Calculated properties

| compound | symmetry | system | theory | remark | result | observed |
|---|---|---|---|---|---|---|
| RhTi3 | Fm-3m | - | DFT (LDA) | not the ground state | ΔH_f -0.41 eV atom⁻¹ | - |
| WZrBaO6 | P312 | - | DFT (PBEsol) | without LO-TO splitting | ω_max(Γ) 774 cm⁻¹ | - |
| PbSc3 | P63/mmc | - | DFT (r2SCAN) | - | bulk modulus B_0 67 GPa | - |
| GeGaAsS | P3m1 | - | r2SCAN+D3(BJ) | - | lattice parameter along the a axis 3.699 angstrom; cell parameter along the c axis 7.753 angstrom; calculated density 4.507 g/cc; average distance from each atom to its closest neighbor 2.389 angstrom | - |
| AgLiO2 | C2/c | - | SevenNet-l3i5 (machine-learned potential) | - | lowest optical-branch frequency at the BZ center (negative for an imaginary mode) 65.88 cm⁻¹ | - |
| AgInTe2 | I-42m | -1% biaxial strain in the (110) plane | GW (G0W0 from r2SCAN) | - | computed band-gap energy 1.82 eV | unstrained AgInTe2 (chalcopyrite, I-42d): band gap 0.96 eV |
| Cd2SSe | R3m | (0001)-plane biaxial strain: +3% | GLLB-SC | - | computed band-gap energy 1.58 eV | - |
| Zn2SrP2 | P-3m1 | - | DFT (LDA) | - | hole effective mass (harmonic mean over directions) 0.203 mₑ | - |
| Zn2ZrTi | Fm-3m | same cell size and shape as HfZrZn2 | DFT (r2SCAN) | - | density of states within about 0.2 eV of the Fermi energy 0.383 states/eV per atom; direction-averaged Drude plasma frequency 1.874 eV; directionally averaged resistivity–mean free path product 47.26 10⁻¹⁶ Ω m² | - |
| AlAgSe2 | P-4m2 | (001)-plane biaxial strain: +0.75% | r2SCAN+SOC | - | mean atomic volume 24.7 Å³ per atom | unstrained AlAgSe2 (I-42d): volume 23.83 Å³/atom (diffraction) |
| Al2Au3PdMg4 | C2 | - | optB86b-vdW | doubtful: it includes the strain energy of another functional's geometry | Mg2Pd2Al–Mg2Au2Al mixing energy (Immm endmembers as reference) -8.477 meV atom⁻¹ | - |
| RuNbTa2N4 | Pmm2 | - | hybrid DFT (HSE06) | - | computed band-gap energy 0.00 eV | - |
| wurtzite BeO | P63mc | - | MN12-SX | - | computed band-gap energy 9.59 eV | band gap 10.6 eV (wurtzite) |
| Sn2Au | Pnnm | (010)-plane biaxial strain: +1.5% | rev-vdW-DF2 | doubtful | E_strain 3.065 meV atom⁻¹ | - |
| AlInPt2Zn4 | P-6m2 | - | hybrid DFT (HSE06) | without LO-TO splitting | ω_max(Γ) 286 cm⁻¹ | - |
| GaCu2Ti | F-43m | - | hybrid DFT (HSE06) | - | ΔH_f -0.19 eV atom⁻¹ | - |